First-principles data

Crystal, Space group, Case, Functional, Mean atomic volume [Å³ per atom], experiment
MgZrRh, P4/nmm, -, PET-OMat-S (machine-learned potential), 18.4, -
Zr2TiAg, P4/mmm, -, DFT-PBEsol, 19.4, -
cubic BaSi₂, -, +1.2% biaxial strain in the (001) plane, SOGGA, 24.6, unstrained BaSi2 (P-3m1): volume 25.20 Å³/atom (diffraction)
L21 VCo₂Ga, -, -, DFT-r2SCAN, 11.7, volume 12.08 Å³/atom (diffraction)
CaO, -, -1.6% uniaxial strain along [110], DFT-PBEsol, 13.5, "unstrained CaO (Fm-3m): volume 13.94 Å³/atom (298 K, diffraction)"
NbW₂Mo, Fm-3m, -, rev-vdW-DF2, 16.2, -
ordered Ti₀.₅Zr₀.₅WN₂, Amm2, -, SG4, 10.3, -
ordered Al₀.₅Ga₀.₅Te, Cm, -, HSE06+D3(BJ), 29.0, -